HSE06@PBE run on anatase-type ZrO₂ finished: calculated band gap Eg = 5.83 eV [experiment: ZrO2 (phase not stated): band gap = 5.8 eV (gate oxide)]
r2SCAN meta-GGA run on CdScS₂Cl (space group P2/m) finished: calculated band gap Eg = 1.58 eV
B3LYP run on MoWSSe₃ (space group P3m1), under uniaxial strain of +3% in the [0001] direction finished: calculated band gap Eg = 1.79 eV
TPSS run on La₂FeAlO₆ (space group R3̄), under uniaxial strain of -4.5% in the [0001] direction finished: calculated band gap Eg = 0.00 eV
rev-vdW-DF2 run on HfZrTiN₃ (space group P3m1), under uniaxial strain of -0.5% in the [0001] direction finished: calculated band gap Eg = 0.00 eV
HSEsol run on Gd₂O₃ (space group P4̄m2) finished: calculated band gap Eg = 2.59 eV [experiment: Gd2O3 (Ia-3): band gap = 5.5 eV]
r²SCAN+D3(BJ) run on Se (space group Pmma), -1.5% biaxial strain parallel to (001) finished: calculated band gap Eg = 0.00 eV [experiment: unstrained Se (hexagonal, P3121): band gap = 1.75 eV (approximate value, optical)]
DFT-LDA run on Sn₃ZnO₄ (space group Fmm2) finished: calculated band gap Eg = 1.15 eV
PBE+D3(BJ) run on PtSnS₂Se₂ (space group P3m1) (remark: doubtful: the gap is so narrow that the bands may be crossed or inverted) finished: calculated band gap Eg = 0.14 eV
GGA-PBEsol run on AlGaF₆ (space group R3̄), (0001) in-plane biaxial strain of +2.25%, no out-of-plane cell relaxation finished: calculated band gap Eg = 5.46 eV
GGA-PBE run on K₂Be₂AsBi (space group P6̄m2) finished: calculated band gap Eg = 0.18 eV
HSEsol run on antifluorite Mg2Ge (space group Fm-3m) finished: calculated band gap Eg = 0.51 eV [experiment: band gap = 0.57 eV (0 K, indirect)]
r2SCAN meta-GGA run on LiRh (space group P6̄m2), -2% biaxial strain parallel to (0001) finished: calculated band gap Eg = 0.00 eV [experiment: unstrained LiRh (P-6m2): band gap = 0 eV (a metal, no gap)]
GGA-PBEsol run on CaCuP (space group P6₃/mmc), under uniaxial strain of -1.5% in the [0001] direction finished: calculated band gap Eg = 0.00 eV [experiment: CaCuP (hexagonal, planar Cu-P sheets, P63/mmc): band gap = 0.9 eV (film, optical transmission and reflection)]
vdW-DF2 run on ZnSiO3 (space group C2/m) finished: calculated band gap Eg = 2.51 eV
PBE0@PBE run on SnPtS₄, freestanding sheet finished: calculated band gap Eg = 2.78 eV